Simulation summary

SevenNet-0 (machine-learned potential) gives ordered Sc0.25Ga0.75N (Pm-3m, #221) a vL (polycrystal) of 7.855 km/s, a transverse elastic wave velocity in the polycrystal of 4.431 km/s and a Debye temperature from elastic constants of 674.2 K.

DFT (r2SCAN) gives NbCo2Al (P4/mmm) a vL (polycrystal) of 6.537 km/s, a transverse elastic wave velocity in the polycrystal of 3.620 km/s and a Debye temperature from elastic constants of 508.1 K.

PET-OMAD-S+D3(BJ) (machine-learned potential) gives cubic PbCsBr3 (Pm-3m, #221) a vL (polycrystal) of 2.654 km/s, a transverse elastic wave velocity in the polycrystal of 1.311 km/s and a Debye temperature from elastic constants of 129.3 K.

DFT (LDA) gives NaCl-type SnS a vL (polycrystal) of 4.472 km/s, a transverse elastic wave velocity in the polycrystal of 2.461 km/s and a Debye temperature from elastic constants of 287.3 K. In experiments on SnS (Pnma), the longitudinal speed of sound is 3715 m/s (ultrasonic pulse echo), the transverse speed of sound is 1701 m/s (ultrasonic pulse echo) and the Debye temperature is 190 K (effective lattice temperature seen by Sn, high-temperature region, 119Sn Mössbauer recoil-free fraction).

SevenNet-l3i5 (machine-learned potential) predicts that MgZnIn4O8 (F-43m) has a vL (polycrystal) of 5.915 km/s, a transverse elastic wave velocity in the polycrystal of 3.041 km/s and a Debye temperature from elastic constants of 428.1 K.

PET-OMat-S (machine-learned potential) gives CoTi (Pm-3m, #221) (remark: not the ground state) a vL (polycrystal) of 5.849 km/s, a transverse elastic wave velocity in the polycrystal of 3.046 km/s and a Debye temperature from elastic constants of 428.8 K. Experiment gives it a Debye temperature of 400 K (from elastic constants, quoted from Siethoff).

PET-OMat-S (machine-learned potential) gives antiperovskite TlTi3N a vL (polycrystal) of 4.816 km/s, a transverse elastic wave velocity in the polycrystal of 2.143 km/s and a Debye temperature from elastic constants of 292.2 K.

EAM (force field) predicts that B2 NiTi (Pm-3m) has a vL (polycrystal) of 5.466 km/s, a transverse elastic wave velocity in the polycrystal of 2.620 km/s and a Debye temperature from elastic constants of 362.6 K. Measurements on NiTi (P21/m) find a Debye temperature of 356.5 K (polycrystal, calorimetric, relaxation calorimetry).

PET-OMat-S (machine-learned potential) gives rock-salt ZnTe (Fm-3m) a vL (polycrystal) of 3.737 km/s, a transverse elastic wave velocity in the polycrystal of 2.024 km/s and a Debye temperature from elastic constants of 232.6 K. In the lab, ZnTe (F-43m) shows a longitudinal speed of sound of 3.8 km/s (298 K) and a Debye temperature of 220 K.

optB88-vdW predicts that GaSb (cell parameters taken from InSb) (remark: doubtful) has a vL (polycrystal) of 3.128 km/s, a transverse elastic wave velocity in the polycrystal of 2.091 km/s and a Debye temperature from elastic constants of 204.5 K. Experiment gives unstrained GaSb (zincblende, F-43m) a Debye temperature of 269 K (calorimetric, low-temperature limit).

DFT-PBE predicts that Al2PAs (C2) has a vL (polycrystal) of 6.646 km/s, a transverse elastic wave velocity in the polycrystal of 3.800 km/s and a Debye temperature from elastic constants of 447.6 K.

DFT-PBEsol gives Al3PAsSb (Imm2, #44) a vL (polycrystal) of 5.750 km/s, a transverse elastic wave velocity in the polycrystal of 3.199 km/s and a Debye temperature from elastic constants of 367.7 K.

MACE-MPA-0 (machine-learned potential) gives pyrochlore Ti2Lu2O7 a vL (polycrystal) of 6.714 km/s, a transverse elastic wave velocity in the polycrystal of 3.692 km/s and a Debye temperature from elastic constants of 543.2 K.

DFT-PBEsol predicts that Cu (remark: doubtful) has a vL (polycrystal) of 5.246 km/s, a transverse elastic wave velocity in the polycrystal of 2.572 km/s and a Debye temperature from elastic constants of 384.0 K. As measured, it has a longitudinal speed of sound of 4700 m/s (mean value), a transverse speed of sound of 2.27 km/s (approximate) and a Debye temperature of 315 K (3-layer polytype, calorimetric, Debye curve fitted where Cm = half of 3R).

PET-OMat-S (machine-learned potential) predicts that PbCo (Pm-3m, #221) (cell parameters taken from CoSn) has a vL (polycrystal) of 3.578 km/s, a transverse elastic wave velocity in the polycrystal of 1.231 km/s and a Debye temperature from elastic constants of 166.4 K.

MACE-MPA-0 (machine-learned potential) gives Hf4Cd3SnO12 (Im-3, #204) a vL (polycrystal) of 5.714 km/s, a transverse elastic wave velocity in the polycrystal of 3.042 km/s and a Debye temperature from elastic constants of 429.2 K.

PET-OMat-S (machine-learned potential) predicts that MoCo3 (Pm-3m) (on the lattice of NbCo3) has a vL (polycrystal) of 5.827 km/s, a transverse elastic wave velocity in the polycrystal of 3.293 km/s and a Debye temperature from elastic constants of 475.0 K.

GFN1-xTB (tight binding) gives face-centered cubic Ru a vL (polycrystal) of 5.896 km/s, a transverse elastic wave velocity in the polycrystal of 3.553 km/s and a Debye temperature from elastic constants of 484.7 K. Experimentally, Ru (P63/mmc) has a longitudinal speed of sound of 6530 m/s and a Debye temperature of 600 K (0 K). Experimentally, Ru (hcp, P63/mmc) has a transverse speed of sound of 3740 m/s.

DFT (LDA) gives L12 Pt3Fe (Pm-3m) (remark: not the ground state; doubtful) a vL (polycrystal) of 4.654 km/s, a transverse elastic wave velocity in the polycrystal of 2.327 km/s and a Debye temperature from elastic constants of 321.9 K.

DFT-PBEsol gives metacinnabar (HgS) a vL (polycrystal) of 3.273 km/s, a transverse elastic wave velocity in the polycrystal of 1.438 km/s and a Debye temperature from elastic constants of 164.2 K. Measurements on HgS (cinnabar, P3121) find a longitudinal speed of sound of 2.4 km/s and a transverse speed of sound of 1.27 km/s. Measurements on HgS (phase not stated) find a Debye temperature of 152 K (calorimetric, extrapolated to 0 K).

rigid-ion Morse (force field) gives MgZnAl4O8 (F-43m) a vL (polycrystal) of 8.945 km/s, a transverse elastic wave velocity in the polycrystal of 4.502 km/s and a Debye temperature from elastic constants of 713.2 K.

PET-OMat-S (machine-learned potential) gives FeCrLa2O6 (Fm-3m, #225) (remark: not the ground state) a vL (polycrystal) of 5.037 km/s, a transverse elastic wave velocity in the polycrystal of 3.648 km/s and a Debye temperature from elastic constants of 509.5 K.

PET-OMat-S (machine-learned potential) predicts that fluorite-type Sn2Pt has a vL (polycrystal) of 3.105 km/s, a transverse elastic wave velocity in the polycrystal of 0.682 km/s and a Debye temperature from elastic constants of 81.16 K.

DFT (r2SCAN) predicts that zinc-blende Si0.5Ge0.5 has a vL (polycrystal) of 6.614 km/s, a transverse elastic wave velocity in the polycrystal of 4.039 km/s and a Debye temperature from elastic constants of 478.3 K.